Compound, Space group, Case, Theory, Remark, Result, measured
beta-brass (CuZn), -, 10 GPa, revPBE+D3(BJ), -, "electronic DOS in a window of about ±0.2 eV centered on the Fermi energy 0.241 states/eV per atom; average electron speed at the Fermi level 13.62 10⁵ m/s; unscreened plasma energy averaged over polarisation directions 9.836 eV; product of resistivity and electron mean free path, averaged over directions 6.976 10⁻¹⁶ Ω m²", -
Ta4VN5, I4/m, -, SevenNet-l3i5 (machine-learned potential), without LO-TO splitting, highest phonon wavenumber at q = 0 (without LO–TO splitting) 592 cm^-1, -
AgCo, "R-3m, no. 166", -, PBEsol, doubtful, unit-cell edge length c 13.30 Å, -
Sc2Ge2S5, "P-3m1, no. 164", -, HSE06, -, calculated band gap 1.38 eV, -
ordered Ge0.75Si0.25O2, "Cmmm, no. 65", -, PET-OMAD-S (machine-learned potential), -, volume 9.0 Å³/atom, -
pyrite-type RuS2, -, uniaxial strain ∥ [111]: -3%, PBE, -, volume 14.8 Å³/atom, unstrained RuS2 (Pa-3): volume 14.72 Å³/atom (diffraction)
Ta3Nb4WC4, P3m1, -, MACE-MPA-0 (machine-learned potential), -, bulk modulus B_0 275 GPa, -
CsRbSnF6, "P3m1, no. 156", lattice fixed to that of CsRbTiF6, PBEsol, -, average nearest-neighbor distance ⟨d_NN⟩ 2.201 Å; ⟨d⟩ from the Sn site to its 6 NNs 1.984 Å, -